Calculated properties

Within MACE-MPA-0 (machine-learned potential), Fe9PtPd2 (P4/mmm) is found to have an energy of formation of 0.02 eV per atom.
Within LDA, tetrataenite (NiFe) (biaxially strained by +2.4% in the (001) plane, cell otherwise fixed) is found to have a net moment of 1.59 μB per atom. Experimentally, unstrained Fe0.5Ni0.5 (alloy, Fm-3m) has a saturation moment per atom of 1.65 μB (magnetisation).
Within r2SCAN, Nb2CuAl (Pmmm) (biaxial ε∥ = +2%, (001) plane) is found to have a volume of 16.1 Å³ per atom.
Co7FeNi8 (Fmmm) was studied in MEAM (force field) (remark: without LO-TO splitting), where its top optical phonon equals 304 cm⁻¹.
HfZr3O8 (P-4m2) (biaxially strained by +1.6% in the (001) plane, cell otherwise fixed) was studied in r2SCAN, where its calculated smallest direct gap equals 4.516 eV.
Within MACE-MPA-0 (machine-learned potential), wurtzite aluminum arsenide (P6_3mc) is found to have a shear modulus (Hill average) of 34.47 GPa, a Young's modulus (Hill average) of 91.18 GPa, an elastic constant C11 of 132.6 GPa, an elastic constant C12 of 66.16 GPa, an elastic constant C13 of 53.10 GPa and an elastic constant C33 of 161.3 GPa. When AlAs (F-43m) is measured, the shear modulus is 42.4 GPa and the Young's modulus is 116 GPa.
cubic lithium antimonide (in the Li3Bi lattice) was studied in LDA, where its bulk modulus equals 27 GPa.
Within LDA, germanium selenide (GeSe) (P6_3mc) (pressurized to 2 GPa) is found to have a calculated smallest direct gap of 0.671 eV. When GeSe (Pnma) at ambient pressure is measured, the smallest direct gap is 1.15 eV (single crystal, room-temperature absorption).
CsSnI2Br (P4/mmm) (biaxial ε∥ = +1.6%, (001) plane) was studied in LDA, where its lattice constant a equals 6.169 Å, its lattice constant c equals 5.618 Å, its density equals 4.546 g/cm³, its mean distance to the nearest neighbour equals 3.192 Å, its shortest distance from Br to its first shell of neighbours equals 2.809 Å and its longest distance from Br to its first shell of neighbours equals 2.809 Å.
Within PBE, GeSi3O8 (Cmmm) (-2.25% [010] uniaxial strain, lateral dimensions fixed) is found to have a calculated band gap of 3.87 eV.
Within LDA, Hg4Cr2As3I3 (Pm) (biaxial ε∥ = +1.5%, (100) plane) is found to have a net moment of 0.65 μB per atom.
ZrHg3 (Pm-3m) (in the ZrIr3 lattice) was studied in PW91, where its density of states within about 0.2 eV of the Fermi level equals 0.677 states/eV per atom and its mean Fermi velocity equals 4.026 10⁵ m/s.